compound, symmetry, system, theory, remark, result, expt.
AgIn2Cu3, Amm2, -, DFT (r2SCAN), -, mean density of states in a window of roughly ±0.2 eV centred on E_F 0.233 states/eV per atom, -
Ga3Cd, Cmmm, -1% strain applied along the [010] axis, BEEF-vdW, doubtful, ⟨v_F⟩ 11.09 10⁵ m/s; E_strain 0.235 meV atom⁻¹, -
Ti2AlAuO6, P4/mmm, -, HSEsol, -, cell volume per atom 11 Å³ per atom, -
MnSnHfN, Cmcm, -, MS-B86bl, doubtful: it includes the strain energy of another functional's geometry, formation energy 0.1 eV per atom, -
Bi2Sc6SbTe3, C2/m, -1.5% (001) biaxial strain, r2SCAN+SOC, -, mean density of states in a window of roughly ±0.4 eV centred on E_F 0.558 states/eV per atom; E_strain 3.728 meV atom⁻¹; ⟨σ_∥⟩ (tension positive) -1.518 GPa, -
Zn4CdMgSe6, Cm, -, hybrid DFT (HSE06), -, formation energy -0.9 eV per atom, -
MnSO4, Cmcm, "[010], [100] shear strain component = +3%", mBJ, -, largest local magnetic moment (spin contribution) 4.628 μB, "unstrained MnSO4 (Cmcm): ordered moment 4.8 μB (for Mn, 4.2 K, neutron powder diffraction)"
α-O, C2/m, starting from the C2/c structure, PBEsol+SOC, -, net magnetic moment μ 1.0 Bohr magnetons per atom, -
Ca4Ag3Ge, R-3m, -0.8% uniaxial strain along [11-20], DFT (r2SCAN), -, cell volume per atom 25 Å³ per atom, -
HgMoO4, P2/c, -, SevenNet-l3i5 (machine-learned potential), without LO-TO splitting, highest Γ-point phonon frequency 824 1/cm, -
AgCu3O4, Cmmm, -, vdW-DF3-opt1, -, mean density of states in a window of roughly ±0.4 eV centred on E_F 0.553 states/eV per atom, -
C6H2Br4, P2_1/c, -, DFT (LDA), -, m_e* 1.42 m₀, -
AlCuAgPt, Pmmm, -, DFT (r2SCAN), -, cell length b 3.899 Å; c-axis length 4.158 Å; D_calc 11.34 g cm⁻³; mean nearest-neighbor separation 2.638 Å; smallest first-neighbour distance of silver 2.638 Å; distance from Ag to its farthest first-shell neighbor 2.850 Å, -
Sn2Ag2Ca, I4/mmm, -, DFT-PBEsol, -, a-axis lattice constant 4.497 Å; c-axis length 11.74 Å; D_calc 6.896 g cm⁻³; mean nearest-neighbor separation 2.882 Å, -
Ba2Cu2BiAs, P-6m2, P-6m2 order with 50% unlike pairs, SOGGA, doubtful: it includes the strain energy of another functional's geometry, formation energy -0.6 eV per atom, -
AlSCl, R3m, +0.8% uniaxial strain along [11-20], HSE06+D3, -, calculated E_g 4.8 eV, -
InAlTe2, Cm, +3% uniaxial strain along [100], DFT (r2SCAN), -, "calculated direct gap E_g,dir 0.877 eV", -
AlRhSr2, R3m, -, DFT-PBEsol, -, c13 11.58 GPa; c33 29.90 GPa; c44 5.03 GPa; VRH Poisson's ratio 0.358; longitudinal wave speed c_L in a polycrystal 3.112 km/s; isotropic aggregate V_S 1.462 km/s, -
MnTlF6, R-3, -, hybrid DFT (HSE06), -, largest local magnetic moment (spin contribution) 3.142 μB, -
ReCaF6, R-3, -2.4% strain applied along the [0001] axis, DFT (r2SCAN), doubtful: it relaxed to a cell whose proportions differ from the given one's by over 8%, strong optical absorption onset E_onset at 10 μm⁻¹ 6.548 eV; spectral reflectance at 589 nm 4.472 %; n(589 nm) 1.536; extinction coefficient k at 589 nm 0.000; n(193 nm) 2.076; extinction coefficient k at 193 nm 0.043, -
β-Si3N4, P6_3/m, -1.6% strain applied along the [0001] axis, GFN1-xTB (tight binding), -, m_e* 1.20 m₀, "Si3N4 (amorphous): electron mass 0.5 m_e (film, approximate value)"
PdZrSi, Pnma, -, DFT-PBEsol, -, cell volume per atom 16 Å³ per atom, -
GeCl3F3Si, C2/m, -, DFT (LDA), doubtful, hole eff. mass (directional harmonic avg.) 1.849 m₀, -
Ni13Pd3, P-6m2, -, DFT-PBEsol, -, mean density of states in a window of roughly ±0.4 eV centred on E_F 1.572 states/eV per atom; spin polarisation in the vicinity of the Fermi level -63.59 %; largest local magnetic moment (spin contribution) 0.716 μB, -
Ru3NbTaCa, I4/mmm, -, hybrid DFT (HSE06), -, mean density of states in a window of roughly ±0.4 eV centred on E_F 0.363 states/eV per atom, -
rock-salt CdO, -, -2% (001) biaxial strain, DFT (LDA), -, calculated E_g 0.0 eV, unstrained CdO (Fm-3m): band gap 0.8 eV
Co5Ta, P-62m, at the lattice parameters of TaCu5, MS-B86bl, -, calculated E_g 0.0 eV, -
Mg6SSeTe4, P3m1, -, DFT (LDA), -, calculated E_g 1.7 eV, -
MnP2Se2, P-3m1, -, DFT (LDA), -, net magnetic moment μ 0.4 Bohr magnetons per atom, -
AuRuTa4, P4/mmm, -, DFT-PBEsol, -, formation energy -0.1 eV per atom, -
C5H5I3GaN, P21/c, -, rVV10, -, hole eff. mass (directional harmonic avg.) 2.736 m₀, -
Cd7Se5Te2, R3m, -, Stillinger-Weber (force field), -, bulk modulus B_0 49 GPa, -